In the lab, bulk SiC (3C, F-43m) shows a band gap of 2.2 eV (298 K). HSE06@PBE gives the (110) surface of 3C-SiC (F-43m) (7.8 Å film with H-terminated surfaces) a computed energy band gap of 3.04 eV.
LDA gives a 2D sheet of PtSnSe4 (C2/m) (thickness 1 layer) an EA of 4.93 eV.
r2SCAN+D3(BJ) gives a neutral Sn antisite on the Te site (Sn_{Te}) (next to 2 Hf and 1 Sn) in SnHfSe2Te2 (Pm) (24-atom supercell) a mean radial displacement of the defect's first coordination shell (positive outward) of -0.136 Å and a maximum change in position of a host atom of 0.934 Å.
PBEsol predicts that La substituting for Y in YCu (Pm-3m) (12.5% La) has an a-axis length of 3.442 Å, a mean dopant-site bond length (CN = 8) of 3.054 Å and a relative change in volume per atom of 1.622 %.
In experiments on HfO2 (phase not stated), the electron affinity is 2.5 eV. PBE0@PBE gives the (100) surface of t-HfO2 (slab thickness = 5.3 Å) an EA of 1.24 eV.
Measurements on Na3Sb (P63/mmc) find an electron affinity of 2.1 eV. r²SCAN gives the (0001) surface of hexagonal Na3Sb (P6_3/mmc) (slab thickness = 9.5 Å) an EA of 1.84 eV.
As measured, AgCsCl2 (Cmcm) has a volume of 29.84 Å³/atom (diffraction). PET-OMat-S (machine-learned potential) gives orthorhombic AgCsCl2 a cell volume per atom of 31.5 A^3/atom.
r²SCAN predicts that a neutral Ti antisite on the Ru site (Ti_{Ru}) in Heusler AlRu2Ti (Fm-3m) (32 atoms per supercell, pure elements as reference) has a defect formation enthalpy ΔH_f of 0.64 eV.
r²SCAN predicts that N incorporated on the O sublattice (N_{O}) (6-fold site) in CuBaO2 (Cmcm) (dopant: N, 25%) has an a-axis length of 4.039 Å, a unit cell dimension b of 16.62 Å, a unit-cell parameter c of 4.002 Å, a mean nearest-neighbor distance d_NN of the dopant site of 1.834 Å and a relative change in volume per atom of 1.901 %.
MACE-MPA-0 (machine-learned potential) predicts that the (11-20) surface of CoCuSbAs (P3m1) (5.7 Å film) has a surface energy of 0.79 J/m².
LDA gives the (001) surface of Co (Fd-3m) (slab thickness = 7.6 Å) a magnetization M of 1.72 μB per atom.
In the lab, bulk Si (Fd-3m) shows a band gap of 1.1 eV (bulk). PBE gives the (001) surface of Si (8.2 Å film with H-terminated surfaces) a computed energy band gap of 1.50 eV.
PBEsol gives Si incorporated on the Sn sublattice (Si_{Sn}) in ilmenite-type SnMgO3 (1 of 8 replaced) a ΔE_sub of -2.64 eV.
HSE06 predicts that the (11-20) surface of Al3P2As (P3m1) (slab thickness = 9.8 Å) has a computed energy band gap of 1.55 eV.
PBEsol gives a neutral Ni vacancy (site 1 of 2) in CoNi3Si8 (Pmmm) (24-atom cell, from the pure elements) a defect formation enthalpy ΔH_f of 2.60 eV.
PBE predicts that Al3InMg2O8 (Cm) has a heat of formation of -2.58 eV/atom.